Computed values

Formula	Space group	Theory	Result	experimental value
cubic Sb₂O₃	-	DFT-r2SCAN	volume 18.0 Å³/atom	volume = 17.34 Å³/atom (diffraction)
rhombohedral BiCuInSe₄	R3̄m	r²SCAN+rVV10	energy of formation -0.44 eV/atom	-
tetragonal Be₃P₂	P4̄2₁m	SCAN	density 2.33 g/cm³	Be3P2 (cubic, anti-Mn2O3 type, Ia-3): density = 2.25 g/cm³ (298 K)
Sr4ZnO5	Pca21	DFT-r2SCAN	volume 16.2 Å³/atom	-
orthorhombic Ni₂Au	Immm	DFT-r2SCAN	energy of formation 0.12 eV/atom	-
rhombohedral Rb₃CaY₃Te₇	R3m	r²SCAN+rVV10	density 4.75 g/cm³; energy above competing phases 31 meV/atom; cohesive energy 4.19 eV/atom	-
triclinic NiCr₃O₆	P1̄	r²SCAN+U	theoretical least direct gap 0.14 eV	-
tetragonal TeI₂	I4₁/amd	r²SCAN+rVV10	energy of formation 0.09 eV/atom	-
orthorhombic Mn₃SiBi₂	Amm2	r²SCAN+rVV10	density 9.21 g/cm³; energy above competing phases 109 meV/atom; cohesive energy 3.48 eV/atom; states at Fermi level 0.53 per eV per atom	-
cubic NaSrRuSiO₆	F4̄3m	DFT-HSE06	largest atomic moment 1.51 μB; magnetisation 0.00 T; lead of parallel spins over the best other order -89 meV per magnetic atom	-
orthorhombic CuFeO₂	Pca2₁	r²SCAN+U, by a search for non-collinear orders	net moment with spins free to turn 0.00 μB per formula unit	-
CuNiO2	C2/m	r²SCAN+U	bulk modulus 178 GPa	-
monoclinic CaBiFeO₄	P2₁/c	r²SCAN+U	energy of formation -2.05 eV/atom	-
orthorhombic Cu₃O₄	Pnnm	DFT-r2SCAN	net moment 0.14 μB/atom	-
rhombohedral Zn₃WO₆	R3	DFT-r2SCAN	net moment 0.00 μB/atom	-
cubic SiF₄	I4̄3m	diffusion Monte Carlo on cohesion (with LDA's fixed nodes, against r²SCAN)	correction by diffusion Monte Carlo to the cohesive energy 0.07 eV per atom	-